First-principles data

Formula; Symmetry; System; Method; Remark; Result; measured
clinopyroxene magnesium metagermanate(001) slab; -; 5.1 Å thick film; HSEsol; doubtful: the cells may differ in a second way, such as a distortion that only some of them made, so their differences needn't come from the stated change; ionisation energy 7.66 eV; -
Sc8InGaAl2N12; P-1; -; DFT (PBE); doubtful; "mean high-frequency relative permittivity 9.311; long-wavelength index of refraction (isotropic average) 3.051"; -
beryllium zinc oxide BeZnO2; P3m1; (11-20) surface plane, 4.5 Å thick film; MACE-MPA-0 (machine-learned potential); -; surface energy σ 0.78 J/m2; -
InHF2; P4/mmm; zirconium substituting for indium, substituted fraction x = 1/8; DFT (r2SCAN); doubtful: it includes the strain energy of another functional's geometry; energy of substitution -3.67 eV; -
WNbSi4; -; (001) film, about 12 Å thick; SCAN; -; electronic DOS in a window of about ±0.2 eV centered on the Fermi energy 0.344 states/eV per atom; -
CsCl-type TiRu; -; -; vdW-DF-cx; -; theoretical band gap Eg 0.00 eV; band gap 0 eV (B2, a metal, no gap)
Sc3GaB5Al3N12; P31m; -; DFT (r2SCAN); -; volume 9.5 A^3/atom; -
gallium(III) nitride (GaN); -; film, in (110) orientation,, approx. thickness 10 Å, Sc instead of the outermost Ga; DFT (PBE); -; ionisation energy 2.74 eV; -
B1 rubidium bromide; -; neutral lithium interstitial, cell size N_atoms = 32; r2SCANh; doubtful; total magnetic moment per cell 0.993 μ_B; -
cadmium aluminum tin oxide Cd3Al2SnO8; Cm; -; HSE06@PBE; -; "theoretical maximum gap around the Fermi energy 2.448 eV; theoretical energy gap between occupied and unoccupied states 2.448 eV"; -
GeSi3(11-20) slab; P3m1; 3.8 Å thick hydrogen-passivated film; PBE0@PBE; -; theoretical direct gap Eg,dir 4.683 eV; -
BiSeI; Pnma; (010) surface, 6.3 Å film; hybrid DFT (HSE06); -; theoretical band gap Eg 2.13 eV; bulk BiSeI (Pnma): band gap 1.29 eV (powder, diffuse reflectance)